DFT results

SnSiC2 [P3m1], P3m1 order with 25% unlike pairs by hybrid DFT (HSE06) => computed band gap 1.88 eV
BaCdSe₂ [R-3m], 6 GPa by PET-OMAD-S (machine-learned potential) => volume 25.4 Å³/atom
WMo3N4 [P2/m], +2.4% biaxial strain in the (010) plane, other dimensions held by DFT (r2SCAN) => density of states within about 0.2 eV of the Fermi level 0.488 states/eV per atom, energy relative to the unstrained cell 32.18 meV/atom, mean in-plane stress, positive in tension 20.21 GPa
InGa₃Se₂S₂ [P3m1] by PBE+D3(BJ) => hole mass (harmonic mean over directions) 0.284 m_e, shear modulus (Hill average) 18.57 GPa, Young's modulus (Hill average) 46.46 GPa, elastic constant C11 89.97 GPa, elastic constant C12 24.75 GPa
K₄ZnBiAs [R3m], under biaxial strain of -1% in the (10-10) plane by DFT (r2SCAN) => energy relative to the unstrained cell 0.854 meV/atom, mean in-plane stress, positive in tension -0.343 GPa
CoAuNi₂Si₄ [Pm], under biaxial strain of -1% in the (001) plane by DFT-PBEsol => volume 12.7 Å³/atom
Mg₂SnSiN₄ [Pc] by LAK => computed smallest direct gap 2.994 eV
AuCu₃Sn₄ [P2/m] by DFT-PBE => density of states within about 0.2 eV of the Fermi level 0.347 states/eV per atom
titanium orthosilicate [F-43m] by revPBE => electron effective mass 3.81 m_e
wüstite (iron(II) oxide) by SevenNet-0 (machine-learned potential) => volume 10.5 Å³/atom [measured: volume = 10.12 Å³/atom (298 K, diffraction)]
CsMoF₃ [Pm-3m] by LAK (remark: doubtful: it includes the strain energy of another functional's geometry) => formation energy -2.21 eV/atom
Sr₂Hf₂Pb₂Bi [Cc], strained +1.5% in shear between [001] and [010] by PET-OMAD-S (machine-learned potential) => energy relative to the unstrained cell 0.260 meV/atom, shear stress 0.208 GPa